First-principles data

PET-MAD-S 1.6 (machine-learned potential) gives Ga4BNP4 (Cm) a G$_{Hill}$ of 69.45 GPa, an isotropic Young's modulus in the Voigt–Reuss–Hill (VRH) scheme of 170.7 GPa, a Poisson's ratio (Voigt–Reuss–Hill average) of 0.229, a v$_L$ (polycrystal) of 6.748 km s⁻¹, a transverse elastic wave velocity in the polycrystal of 4.002 km s⁻¹ and a Debye temperature from elastic constants of 519.6 K. PET-MAD-S 1.6 (machine-learned potential) gives monoclinic Sb$_3$W$_2$ (C2/m, #12) a G$_{Hill}$ of 57.97 GPa, an isotropic Young's modulus in the Voigt–Reuss–Hill (VRH) scheme of 145.8 GPa, a frequency of the highest optical mode at Γ in the computed cell of 247.6 cm-1, a Poisson's ratio (Voigt–Reuss–Hill average) of 0.257, a v$_L$ (polycrystal) of 3.952 km s⁻¹ and a transverse elastic wave velocity in the polycrystal of 2.260 km s⁻¹. MACE-MPA-0 (machine-learned potential) predicts that Ti2AgCu3 (P3m1) has a G$_{Hill}$ of 19.45 GPa, an isotropic Young's modulus in the Voigt–Reuss–Hill (VRH) scheme of 55.11 GPa, a c$_{11}$ of 130.2 GPa, a c$_{12}$ of 115.4 GPa, a c$_{13}$ of 78.68 GPa and a c$_{33}$ of 190.5 GPa. PET-OMat-S (machine-learned potential) gives tetragonal FeMn$_4$Ni$_4$Pt (P4mm, #99) (remark: doubtful: it relaxed to a cell whose proportions differ from the given one's by over 8%) a G$_{Hill}$ of 38.06 GPa, an isotropic Young's modulus in the Voigt–Reuss–Hill (VRH) scheme of 105.4 GPa, a c$_{11}$ of 181.6 GPa, a c$_{12}$ of 121.6 GPa, a c$_{13}$ of 151.6 GPa and a c$_{33}$ of 158.6 GPa. PET-OMat-S (machine-learned potential) predicts that tetragonal Br$_5$In$_2$K$_3$ (I4/mmm, #139) has a G$_{Hill}$ of 6.99 GPa, an isotropic Young's modulus in the Voigt–Reuss–Hill (VRH) scheme of 18.15 GPa, a c$_{11}$ of 23.90 GPa, a c$_{12}$ of 15.04 GPa, a c$_{13}$ of 6.01 GPa and a c$_{33}$ of 33.28 GPa. SevenNet-0 (machine-learned potential) gives trigonal GeO$_{12}$SnW$_2$Zn$_2$ (P$\bar{3}$, #147) a G$_{Hill}$ of 69.88 GPa, an isotropic Young's modulus in the Voigt–Reuss–Hill (VRH) scheme of 184.5 GPa, a frequency of the highest optical mode at Γ in the computed cell of 805.3 cm-1, an enthalpy of mixing ΔH$_{mix}$ from the P$\bar{3}$1c end members ZnSnWO$_6$ and ZnGeWO$_6$ of -1.950 meV/atom, a Poisson's ratio (Voigt–Reuss–Hill average) of 0.320 and a v$_L$ (polycrystal) of 6.003 km s⁻¹. MACE-MPA-0 (machine-learned potential) predicts that cubic CoCu$_3$Se$_4$ (P$\bar{4}$3m, #215) has a G$_{Hill}$ of 14.33 GPa, an isotropic Young's modulus in the Voigt–Reuss–Hill (VRH) scheme of 36.21 GPa, a c$_{11}$ of 39.67 GPa, a c$_{12}$ of 18.44 GPa, a c$_{44}$ of 17.52 GPa and a Poisson's ratio (Voigt–Reuss–Hill average) of 0.264. AM05 predicts that Sc2O3 (R-3c) has a G$_{Hill}$ of 84.43 GPa, an isotropic Young's modulus in the Voigt–Reuss–Hill (VRH) scheme of 219.3 GPa, a c$_{11}$ of 324.3 GPa, a c$_{12}$ of 157.3 GPa, a c$_{13}$ of 113.2 GPa and a c$_{33}$ of 247.1 GPa. As measured, Sc2O3 (Ia-3) has a shear modulus of 90.52 GPa (sonic resonance). As measured, Sc2O3 (cubic, Ia-3) has a Young's modulus of 200 GPa.